Computed values

compound & symmetry & case & method & remark & result & expt. \\
\hline
AgBSe$_{2}$ & Cc, monoclinic & at 2 GPa & HSE06 & - & calculated min. direct gap 2.149 eV & - \\
CaC$_{2}$N$_{2}$Se$_{2}$ & C2/c, monoclinic & +3.6% uniaxial strain along [010] & r²SCAN0 & - & calculated min. direct gap 5.156 eV & - \\
B$_{7}$NP$_{6}$ & I-4m2, tetragonal & - & HSE06 & - & calculated min. direct gap 1.247 eV; harmonic mean of the directional hole effective masses 0.309 m_e & - \\
chalcopyrite CuGaTe$_{2}$ & - & -1.5% uniaxial strain along [110] & DD-PBE0 & - & calculated min. direct gap 0.866 eV & unstrained CuGaTe2 (chalcopyrite, I-42d): band gap = 1.23 eV \\
CaZn$_{2}$SeO$_{6}$ & R3, rhombohedral & - & LDA & - & calculated min. direct gap 1.769 eV & - \\
Cd$_{3}$In$_{2}$GaP$_{3}$Se$_{3}$ & Cm, monoclinic & - & mTASK & - & calculated min. direct gap 1.863 eV & - \\
GaAl$_{2}$P$_{3}$ & I-4m2, tetragonal & -2% biaxial strain in the (001) plane & DD-r²SCANH & - & calculated min. direct gap 2.854 eV & - \\
CaZn$_{7}$O$_{8}$ & P3m1, trigonal & - & PBEsol & - & calculated min. direct gap 1.042 eV & - \\
InGa2Al3Sb6 & P3m1 & -1% biaxial strain in the (11-20) plane & HSE06 & - & calculated min. direct gap 0.752 eV; E$_{strain}$ 2.148 meV atom⁻¹; avg. in-plane stress (+ = tension) -1.154 GPa & - \\
AlSc$_{4}$InN$_{6}$ & P3m1, trigonal & - & HSE06 & - & calculated min. direct gap 2.321 eV & - \\
ordered AlP$_{0.2}$As$_{0.2}$Sb$_{0.6}$ & R3m, rhombohedral & - & HSE06 & - & calculated min. direct gap 1.038 eV; harmonic mean of the directional hole effective masses 0.239 m_e & - \\
CuCdAlS$_{3}$ & Cm, monoclinic & -1% biaxial strain in the (001) plane & optB88-vdW & - & calculated min. direct gap 0.816 eV & - \\
LaGaSe2 & Pm & - & mBEEF & - & calculated min. direct gap 1.244 eV & - \\
Sr$_{4}$YSc$_{7}$O$_{16}$ & Pm, monoclinic & at 2 GPa & B1WC & - & calculated min. direct gap 4.945 eV & - \\
Pb$_{3}$SnS$_{2}$Se$_{2}$ & Cmmm, orthorhombic & - & HSE06 & - & calculated min. direct gap 0.180 eV & - \\
SrAlGaSe4 & Ama2 & - & PBEsol & - & calculated min. direct gap 2.396 eV & - \\
ordered Sc$_{0.25}$Al$_{0.75}$N & P3m1, trigonal & -3% biaxial strain in the (0001) plane & r2SCAN & - & calculated min. direct gap 3.252 eV & - \\
BeGaAlSe4 & I-4 & - & B3LYP+SOC & - & calculated min. direct gap 2.768 eV; G$_{VRH}$ 31.50 GPa; Hill Young's modulus E$_{H}$ 77.21 GPa; elastic stiffness constant C$_{11}$ 73.85 GPa; elastic stiffness constant C$_{12}$ 32.82 GPa; elastic stiffness constant C$_{13}$ 32.91 GPa & - \\
CsScO$_{2}$ & P4/nmm, tetragonal & - & B1WC & - & calculated min. direct gap 5.070 eV & - \\
ordered Mg$_{0.5}$Zn$_{0.5}$S$_{0.75}$Te$_{0.25}$ & R3m, rhombohedral & +1.5% biaxial strain in the (0001) plane, other dimensions held & TM & doubtful: the cell isn't fully relaxed & calculated min. direct gap 0.517 eV & - \\
GaB2P2Sb & P3m1 & - & r²SCANh & - & calculated min. direct gap 1.139 eV & - \\
LiAg$_{4}$Cl$_{5}$ & I4/m, tetragonal & - & PBEsol & - & calculated min. direct gap 1.921 eV & - \\
NaInS$_{2}$ & R3m, rhombohedral & - & TASK & - & calculated min. direct gap 3.365 eV & - \\
MgHgBeS$_{3}$ & Imm2, orthorhombic & -1.5% biaxial strain in the (001) plane & HSEsol+SOC & - & calculated min. direct gap 2.574 eV; E$_{strain}$ 2.286 meV atom⁻¹; avg. in-plane stress (+ = tension) -1.243 GPa & - \\
ZrGeO4 & Cmmm & -2.25% uniaxial strain along [100] & WC & - & calculated min. direct gap 1.416 eV & - \\
ordered Cd$_{0.5}$Hg$_{0.25}$Zn$_{0.25}$Se & P3m1, trigonal & - & r2SCAN & - & calculated min. direct gap 0.540 eV & - \\
IrSbP & P2$_{1}$/c, monoclinic & -1.5% biaxial strain in the (001) plane & HSE06 & - & calculated min. direct gap 1.514 eV & - \\
K$_{3}$ClBr$_{2}$ & P-3m1, trigonal & at 1.5 GPa & HSE06 & - & calculated min. direct gap 5.949 eV & - \\
AlN & F-43m & -1.5% uniaxial strain along [111] & LDA & - & calculated min. direct gap 4.347 eV & AlN (F-43m): smallest direct gap = 5.93 eV (film, spectroscopic ellipsometry) \\
ordered Ga$_{0.25}$Al$_{0.75}$As$_{0.75}$Sb$_{0.25}$ & R3m, rhombohedral & - & DD-PBE0 & - & calculated min. direct gap 1.123 eV & - \\
Li$_{2}$TiF$_{6}$ & P-31m, trigonal & - & TASK & - & calculated min. direct gap 5.980 eV & - \\
lonsdaleite Si & - & -0.5% uniaxial strain along [0001] & LDA & - & calculated min. direct gap 0.951 eV & unstrained Si (Fd-3m): smallest direct gap = 3.48 eV \\